DFT results

AlSr4SbO8 (C2/m, no. 12) was studied in DFT-HSE06, where its computed band gap equals 4.07 eV. Within SevenNet-0 (machine-learned potential), In3Al2As5 (Cm) (remark: without LO-TO splitting) is found to have a top zone-centre optical mode of 306 cm-1. Within DFT-PBEsol, TaVC (P-3m1) (on the lattice of TaNbC) is found to have a density of states within about 0.2 eV of the Fermi energy of 0.441 states/eV per atom. Sn2Mg2GeO8 (C2/m, no. 12) was studied in MACE-MPA-0 (machine-learned potential) (remark: without LO-TO splitting), where its top zone-centre optical mode equals 686 cm-1. Within PBE+D3, SnPbBa2O6 (I4/m, no. 87) (under 6 GPa) is found to have a CBM effective mass of 0.31 m_0. Ti2ZrHfSi4 (Pm, no. 6) (ε_biax = +3% in the (010) plane) was studied in SevenNet-l3i5 (machine-learned potential), where its E_strained − E_unstrained equals 18.61 meV per atom and its mean biaxial stress (tension positive) equals 5.785 GPa. Within PET-MAD-S 1.6 (machine-learned potential), Pd2TeSe (P-6m2) (at 3 GPa) is found to have a cell volume per atom of 23.5 Å^3/atom. KNbSe2 (P63/mmc) was studied in DFT-PBE (remark: without LO-TO splitting), where its top zone-centre optical mode equals 296 cm-1. Within DFT-PBE, Nb2Ta2C3Si (R3m, no. 160) (remark: doubtful: it includes the strain energy of another functional's geometry) is found to have a formation energy of -0.56 eV atom⁻¹. Within DFT (LDA), an ultrathin sheet of ZrPbBr6 (ε_biax = -3% in plane) is found to have an E_strained − E_unstrained of 5.767 meV per atom and an average in-plane stress σ2D (+ tensile, − compressive) of -0.612 N/m. HfZrTi2O8 (Cm) was studied in LDA+U, where its computed minimum vertical band gap equals 3.715 eV. Within rev-vdW-DF2, an ultrathin sheet of SnGeSb4Te8 is found to have a CBM effective mass of 0.10 m_0. Within DFT-PBEsol, Nb4N5 (I4/m, no. 87) is found to have a cell volume per atom of 11.0 Å^3/atom. Experiment gives it a volume of 11.28 Å³/atom (diffraction). InSc3N4 (Pm-3m, no. 221) was studied in DFT (LDA), where its arithmetic mean of the Voigt and Reuss shear moduli equals 148.2 GPa, its Hill Young's modulus EH equals 362.6 GPa, its elastic tensor component C11 equals 403.1 GPa, its elastic tensor component C12 equals 125.9 GPa and its elastic tensor component C44 equals 155.0 GPa. Within rev-vdW-DF2, P4S5 (P21/m) (-0.75% uniaxial strain along [001]) is found to have a cell volume per atom of 22.4 Å^3/atom. Experiment gives unstrained P4S5 (P21/m) a volume of 23.20 Å³/atom (diffraction). GeSi2 (C2/m, no. 12) was studied in DFT-PBE, where its computed minimum vertical band gap equals 1.093 eV.